Simulation summary

Within PBEsol+SOC, cubic NaPbRhH6 [F-43m, cubic] is found to have a mean electron effective mass of 0.47 electron masses. orthorhombic K2Au2TiSe4 [C222, orthorhombic] (on the lattice of K2Ag2TiSe4) was studied in PBEsol, where its mean electron effective mass equals 0.35 electron masses. Within r²SCAN, LaAgInGa2 [Imm2] (on the lattice of LaCuInGa2) is found to have a calculated band gap of 0.00 eV. tetragonal Ta5Se4 [I4/m, tetragonal] was studied in PBEsol, where its formation energy equals -0.55 eV per atom. Within r²SCAN, orthorhombic ordered AgCl0.5I0.25Br0.25 [Ama2, orthorhombic] is found to have a volume of 29.7 Å³ per atom. C2I4O2Pt2 [C2/c] was studied in r2SCAN0, where its calculated smallest direct gap equals 3.619 eV. Within Stillinger-Weber (force field), monoclinic Hg6S2Se3Te [Pm, monoclinic] is found to have a volume of 27.9 Å³ per atom. beta1-potassium hexafluorouranate(IV) was studied in HSE06, where its largest spin moment on one atom equals 1.967 μB. cubic tungsten [Im-3m, cubic] (-0.5% uniaxial strain along [110]) was studied in PBEsol, where its calculated band gap equals 0.00 eV. When unstrained W (Im-3m) is measured, the band gap is 0 eV (a metal, no gap). Within PBEsol, cubic TiRh7 [Fm-3m, cubic] (remark: doubtful: the k-mesh, or the interpolation on it, may be too coarse) is found to have a density of states within about 0.2 eV of the Fermi level of 0.854 states/eV per atom. Within N12, orthorhombic ordered MgS0.25Se0.5Te0.25 [Ama2, orthorhombic] is found to have a hole mass (harmonic mean over directions) of 0.516 m_e, a shear modulus (Hill average) of 16.66 GPa, a Young's modulus (Hill average) of 44.65 GPa, a highest zone-centre vibration of the computed cell of 337.0 cm⁻¹, a median energy of the optical transitions of 5.955 eV and an energy relative to the I-42m order of 13.40 meV/atom. MnO [R-3m] (-1.2% biaxial strain in the (0001) plane) was studied in PBEsol, where its net magnetic moment equals 0.00 μB per atom.